Computed values

## BaCu2Al3 (Cmcm)
DFT (r2SCAN) results
remark: metallic, and in good metals electrons carry most of the heat
electronic thermal conductivity LσT at room temperature (Wiedemann–Franz): 35 W/(m K)
Pugh's ratio B/G: 1.38
longitudinal sound velocity: 5.41 km/s
shear sound velocity: 3.29 km/s
average sound velocity: 3.63 km/s
T_Debye: 405 K
κ_min: 0.93 W/(m K)

## MoPt2-type Pt₂V
DFT (r2SCAN) results
remark: metallic, and in good metals electrons carry most of the heat
electronic contribution to the thermal conductivity (WF law, PBEsol, 300 K): 55 W/(m K)
Pugh's ratio B/G: 2.02
longitudinal sound velocity: 4.87 km/s
shear sound velocity: 2.66 km/s
average sound velocity: 2.97 km/s
T_Debye: 362 K
κ_min: 0.95 W/(m K)

## Sn₄As₃ (R-3m)
r²SCAN+rVV10 results
remark: metallic, and in good metals electrons carry most of the heat
electronic part of the thermal conductivity (WF law, r2SCAN, 300 K): 31 W/(m K)
Pugh's ratio B/G: 1.46
longitudinal sound velocity: 3.97 km/s
shear sound velocity: 2.38 km/s
average sound velocity: 2.63 km/s
T_Debye: 268 K
κ_min: 0.57 W/(m K)

## InTaTiC (P-6m2)
DFT (r2SCAN) results
remark: metallic, and in good metals electrons carry most of the heat
electronic thermal conductivity LσT at room temperature (Wiedemann–Franz): 27 W/(m K)
Pugh's ratio B/G: 1.52
longitudinal sound velocity: 5.66 km/s
shear sound velocity: 3.35 km/s
average sound velocity: 3.71 km/s
T_Debye: 446 K
κ_min: 1.1 W/(m K)

## SrSi₂ (P-3m1)
DFT (r2SCAN) results
remark: metallic, and in good metals electrons carry most of the heat
electronic thermal conductivity LσT at room temperature (Wiedemann–Franz): 29 W/(m K)
Pugh's ratio B/G: 1.52
longitudinal sound velocity: 5.78 km/s
shear sound velocity: 3.43 km/s
average sound velocity: 3.79 km/s
T_Debye: 395 K
κ_min: 0.86 W/(m K)
lab value: SrSi2 (P4332): mean speed of sound = 3.62 km/s (polycrystal, average speed of the Debye model), Debye temperature = 380 K (polycrystal, from elastic constants, quoted from Hashimoto et al.)

## Ga₃CuSc₃ (C2/m)
DFT (r2SCAN) results
remark: metallic, and in good metals electrons carry most of the heat
electronic thermal conductivity LσT at room temperature (Wiedemann–Franz): 12 W/(m K)
Pugh's ratio B/G: 1.64
longitudinal sound velocity: 5.61 km/s
shear sound velocity: 3.26 km/s
average sound velocity: 3.61 km/s
T_Debye: 407 K
κ_min: 0.97 W/(m K)

## V₂B₃ (Cmcm)
DFT (r2SCAN) results
remark: metallic, and in good metals electrons carry most of the heat
electronic thermal conductivity LσT at room temperature (Wiedemann–Franz): 56 W/(m K)
Pugh's ratio B/G: 1.16
longitudinal sound velocity: 10.8 km/s
shear sound velocity: 6.83 km/s
average sound velocity: 7.51 km/s
T_Debye: 1108 K
κ_min: 3.3 W/(m K)

## Al₂Co₃Mg (P4/mmm)
DFT (r2SCAN) results
remark: metallic, and in good metals electrons carry most of the heat
electronic thermal conductivity LσT at room temperature (Wiedemann–Franz): 200 W/(m K)
Pugh's ratio B/G: 1.10
longitudinal sound velocity: 6.70 km/s
shear sound velocity: 4.29 km/s
average sound velocity: 4.71 km/s
T_Debye: 613 K
κ_min: 1.6 W/(m K)

## L21 AlZrNi₂
DFT (r2SCAN) results
remark: metallic, and in good metals electrons carry most of the heat
electronic thermal conductivity LσT at room temperature (Wiedemann–Franz): 13 W/(m K)
Pugh's ratio B/G: 4.57
longitudinal sound velocity: 5.52 km/s
shear sound velocity: 2.27 km/s
average sound velocity: 2.57 km/s
T_Debye: 317 K
κ_min: 0.96 W/(m K)
lab value: Debye temperature = 276 K (Heusler)

## Ga₂Sc₂Te (R-3m)
DFT (r2SCAN) results
remark: metallic, and in good metals electrons carry most of the heat
electronic thermal conductivity LσT at room temperature (Wiedemann–Franz): 31 W/(m K)
Pugh's ratio B/G: 1.47
longitudinal sound velocity: 5.10 km/s
shear sound velocity: 3.04 km/s
average sound velocity: 3.37 km/s
T_Debye: 361 K
κ_min: 0.81 W/(m K)

## ZnCu₂Sc₂ (Immm)
DFT (r2SCAN) results
remark: metallic, and in good metals electrons carry most of the heat
electronic thermal conductivity LσT at room temperature (Wiedemann–Franz): 21 W/(m K)
Pugh's ratio B/G: 3.14
longitudinal sound velocity: 4.96 km/s
shear sound velocity: 2.35 km/s
average sound velocity: 2.64 km/s
T_Debye: 308 K
κ_min: 0.82 W/(m K)

## Pd₂SrGe₂ (I4/mmm)
DFT (r2SCAN) results
remark: metallic, and in good metals electrons carry most of the heat
electronic thermal conductivity LσT at room temperature (Wiedemann–Franz): 24 W/(m K)
Pugh's ratio B/G: 2.44
longitudinal sound velocity: 4.17 km/s
shear sound velocity: 2.15 km/s
average sound velocity: 2.41 km/s
T_Debye: 264 K
κ_min: 0.64 W/(m K)